HISS predicts that ZrFe4SiGe (space group Cmmm) (remark: doubtful) has a volume of 14.4 A^3/atom.

EAM (force field) gives TaPd3 (space group P63/mmc) a volume of 15.7 A^3/atom. Experiment gives TaPd3 (I4/mmm) a volume of 15.01 Å³/atom (diffraction).

PET-OMat-S (machine-learned potential) predicts that tetragonal TaRhNi2 (space group P4/mmm, #123) has a volume of 13.2 A^3/atom.

PET-MAD-S 1.6 (machine-learned potential) predicts that monoclinic K2NaGa3Te6 (space group C2/m, #12) has a volume of 30.0 A^3/atom.